Crystal  Symmetry  System  measured  Functional  Remark  Result
stannite CZGS  I-42m, No. 121  -1.5% biaxial strain in the (001) plane  unstrained Cu2ZnGeS4 (stannite, I-42m): a = 5.342, c = 10.513 Å (300 K), density = 4.354 g/cm³ (300 K, X-ray)  HSE06  -  lattice constant a 5.228 Å; lattice constant c 10.92 Å; density 4.377 g/cm³; mean distance to the nearest neighbour 2.268 Å; shortest distance from S to its first shell of neighbours 2.237 Å; longest distance from S to its first shell of neighbours 2.350 Å
tetragonal Ga2AlAsSb2  I-4m2, No. 119  -  -  WC  -  density of states within about 0.2 eV of the Fermi level 0.369 states/eV per atom
Cd2Be2S3Se  R3m  -0.5% uniaxial strain along [1-100]  -  HSE06  -  computed band gap 2.6 eV
cubic Ni3AgN (nickel silver nitride)  Pm-3m, No. 221  +3% biaxial strain in the (001) plane  -  r²SCAN+SOC  -  density of states within about 0.2 eV of the Fermi level 0.724 states/eV per atom; largest spin moment on one atom 0.439 μB; largest orbital moment on one atom, in size 0.039 μB
tetragonal intermetallic MoNi2Al  P4/mmm, No. 123  -  -  PBEsol  -  density of states within about 0.2 eV of the Fermi level 0.768 states/eV per atom; mean Fermi velocity 3.865 10⁵ m/s
rhombohedral HgGeF6  R-3, No. 148  -  -  PET-MAD-S 1.6 (machine-learned potential)  -  elastic constant C44 17.98 GPa; Poisson's ratio (Hill average) 0.325; longitudinal speed of sound in a polycrystal 2.685 km/s; transverse speed of sound in a polycrystal 1.367 km/s; elastic Debye temperature 192.0 K
monoclinic CsH2N  Cm, No. 8  -1% biaxial strain in the (100) plane  unstrained CsH2N (tetragonal, P4/nmm): density = 3.7 g/cm³ (298 K)  r²SCAN  -  lattice constant a 7.370 Å; lattice constant b 4.959 Å; lattice constant c 4.202 Å; density 3.324 g/cm³; mean distance to the nearest neighbour 1.514 Å; shortest distance from Cs to its first shell of neighbours 2.983 Å
orthorhombic ordered In0.5Al0.5Bi  Pmmn, No. 59  on the lattice of InAlSb2  -  HSE06  doubtful: it relaxed to a cell whose proportions differ from the given one's by over 8%  density of states within about 0.2 eV of the Fermi level 0.330 states/eV per atom
2H-tungsten(IV) selenide  -  -  thermal conductivity = 2.45 W/(m K) (along c, 295 K, time-domain thermoreflectance), thermal conductivity = 40 W/(m K) (in the basal plane, 295 K, time-domain thermoreflectance)  r²SCAN+D3(BJ)  -  lowest optical phonon at the zone centre (negative if imaginary) 22.44 cm⁻¹; mean lattice thermal conductivity at 300 K 39.83 W/(m K); lattice thermal conductivity across the c axis at 300 K 58.20 W/(m K); mean lattice thermal conductivity at 300 K with a single isotope of each element 42.94 W/(m K)
trigonal Zr3Hf2AlC2 (zirconium hafnium aluminum carbide)  P3m1, No. 156  on the lattice of Zr3Ta2AlC2  -  HSE03+SOC  -  computed band gap 0.0 eV
monoclinic ordered Y2Se0.5S2.5  Cm, No. 8  -  -  PBEsol  -  volume 25 Å³/atom
NaCl-type scandium monoselenide  -  -  -  LDA  -  density of states within about 0.2 eV of the Fermi level 0.559 states/eV per atom; mean Fermi velocity 6.974 10⁵ m/s
SiO2  C2221  +3% uniaxial strain along [001]  -  r²SCAN  -  energy relative to the unstrained cell 1.853 meV/atom; uniaxial stress, positive in tension 1.241 GPa
Na2ScSbSe4  P2/m  -  -  PBEsol  -  bulk modulus 42 GPa
trigonal GeSi5  P3m1, No. 156  -2.25% biaxial strain in the (0001) plane, other dimensions held  -  PBEsol  -  energy relative to the unstrained cell 15.53 meV/atom; mean in-plane stress, positive in tension -5.670 GPa
tetragonal NaBeP (sodium beryllium phosphide)  P4/nmm, No. 129  -  -  PBEsol  -  static dielectric constant 13